First-principles data

Task: estimate the r2SCAN meta-GGA result for ordered Ta₀.₅Nb₀.₅P (Imm2).
Answer: E_f -1.1 eV per atom

Task: estimate the PET-OMat-S (machine-learned potential) result for IrGa₃ (P4₂/mnm).
Answer: E_f -0.4 eV per atom
In experiments on it, the formation enthalpy is -165 kJ/mol (298 K, direct synthesis calorimetry).

Task: estimate the rev-vdW-DF2 result for SnGeS2Se2 (C2/m).
Answer: E_f -0.3 eV per atom

Task: estimate the optB88-vdW result for In₅Al₃AsPSb₆ (Pm) (remark: doubtful: it includes the strain energy of another functional's geometry).
Answer: E_f -0.2 eV per atom

Task: estimate the DFT (PBE) result for In3Ga5Al2Sb10 (Pm).
Answer: E_f -0.1 eV per atom

Q: What does DFT (PBE) give for YAlGaN₃ (Cc) (remark: doubtful: it includes the strain energy of another functional's geometry)?
A: The E_f is -1.0 eV per atom.

Q: What does DFT-LDA give for Rb₃TaO₈ (I4̄2m)?
A: The E_f is -1.7 eV per atom.

Q: What does r2SCAN meta-GGA give for orthorhombic LaInO3 (Pnma) (remark: doubtful: it includes the strain energy of another functional's geometry)?
A: The E_f is -2.8 eV per atom.

Task: estimate the PBE+D3(BJ) result for MoReS₄ (C2/m).
Answer: E_f -0.7 eV per atom

Q: What does PET-OMAD-S (machine-learned potential) give for Pb₃Cd₂S₃Te₂ (R3m)?
A: The E_f is -0.4 eV per atom.

Q: What does DFT (PBE) give for HfZr₂Si₃O₁₂ (P2) (remark: doubtful: it includes the strain energy of another functional's geometry)?
A: The E_f is -3.0 eV per atom.

Task: estimate the DFT (PBEsol) result for Fe₄TeSeO₁₂ (Cmmm).
Answer: E_f -1.1 eV per atom